Calculated properties

Formula & Space group & System & Method & Remark & Result & measured \\
\hline
monoclinic Au4 Hf2 Pd3 & C2/m, monoclinic & +2.4% uniaxial deformation along [010] & r2SCAN meta-GGA & - & maximum first-shell Pd–neighbour separation r_max 2.961 Å; average transverse strain -0.957 % & - \\
Ni2AgAl4 & I4mm & - & PET-OMat-S (machine-learned potential) & - & atomic volume 14.1 Å^3/atom & - \\
rhombohedral Ba1 Co1 La2 & R-3m, rhombohedral & - & PET-OMat-S (machine-learned potential) & - & E_form -0.05 eV atom⁻¹ & - \\
monoclinic Ni1 O4 V1 & C2/m, monoclinic & +3% uniaxial deformation along [010] & MACE-MPA-0 (machine-learned potential) & - & ΔE vs. the undeformed cell 6.083 meV per atom; tension-positive uniaxial stress 5.365 GPa & - \\
theta-TaN & P-6m2 & - & HSE06 hybrid DFT & - & atomic volume 10.7 Å^3/atom & volume = 10.78 Å³/atom (diffraction) \\
CaRhAs & P213 & - & r2SCAN meta-GGA & - & atomic volume 21.5 Å^3/atom & - \\
orthorhombic B2 Ba1 Ga2 O7 & Cmcm, orthorhombic & - & r2SCAN-L & doubtful: it includes the strain energy of another functional's geometry & E_form -2.47 eV atom⁻¹ & - \\
tetragonal As2 B5 P1 Sb2 & I-4m2, tetragonal & - & r2SCAN meta-GGA & - & polycrystalline shear wave velocity 4.699 km s⁻¹; elastic Debye temperature θD 623.7 K & - \\
tetragonal Al4 Co1 Cu2 & P4/mmm, tetragonal & - & HSE06 hybrid DFT & - & bulk modulus B 128 GPa & - \\
triclinic In1 S3 Sb1 Se1 & P1, triclinic & - & r2SCAN meta-GGA & - & bulk modulus B 14 GPa & - \\
trigonal Pt1 S3 Sn1 Te1 & P3m1, trigonal & -1.6% uniaxial deformation along [11-20] & r2SCAN+rVV10 & - & average transverse strain 0.609 % & - \\
rhombohedral K1 Li1 Nb2 O6 & R3, rhombohedral & - & DFT (PBEsol) & - & E_form -2.60 eV atom⁻¹ & - \\
Ti3CoPt2Si3 & P3m1 & +2% biaxial strain in the (0001) plane, other dimensions held & PET-OMAD-S (machine-learned potential) & - & ΔE vs. the undeformed cell 12.45 meV per atom; average in-plane stress (tensile positive) 6.054 GPa & - \\
orthorhombic Ca1 O6 Pb1 Sn2 & Pmm2, orthorhombic & - & r2SCAN meta-GGA & - & unit-cell edge length a 4.044 Å; lattice constant b 8.112 Å; c 4.116 Å; crystallographic density Dx 7.141 g/cm^3; average distance from each atom to its closest neighbor 2.122 Å; minimum Pb–neighbor distance d_min 2.533 Å & - \\
CrMoPt2Ni12 & Cmmm & - & optB88-vdW & - & magnetic moment 0.07 Bohr magnetons per atom & - \\
ε-Cu3Sn & Pmmn, orthorhombic & -2.4% uniaxial deformation along [010] & DFT (PBEsol) & - & density of states N(E) averaged over approximately EF ± 0.2 eV 0.266 states/eV per atom; ΔE vs. the undeformed cell 2.467 meV per atom; tension-positive uniaxial stress -2.690 GPa & - \\
orthorhombic Au5 Mn3 & Cmmm, orthorhombic & under 6 GPa & DFT (PBEsol) & - & magnetic moment 1.50 Bohr magnetons per atom & - \\
Sc3HfCd4 & P4/mmm & - & optPBE-vdW & - & E_form -0.20 eV atom⁻¹ & - \\
KHCl2 & P21/m & - & r2SCAN+rVV10 & - & calculated E_gap 5.98 eV & - \\
1T-NbS2 & P-3m1 & - & rVV10 & - & atomic volume 19.9 Å^3/atom & - \\
rhombohedral Al12 Cu1 Nb8 Ni3 & R-3m, rhombohedral & - & DFT (PBEsol) & - & density of states N(E) averaged over approximately EF ± 0.4 eV 0.572 states/eV per atom & - \\
monoclinic Al1 As3 B1 Ga1 & Cm, monoclinic & - & HSE03 & - & calculated E_gap 1.19 eV & - \\
orthorhombic Ag2 Cu1 Sn1 Te4 & Aem2, orthorhombic & - & DFT-LDA & - & density of states N(E) averaged over approximately EF ± 0.4 eV 0.473 states/eV per atom & - \\
tetragonal Mn1 Pb1 Sc1 & P4/nmm, tetragonal & fixed ScMnGe cell & DFT-LDA & - & calculated E_gap 0.00 eV & - \\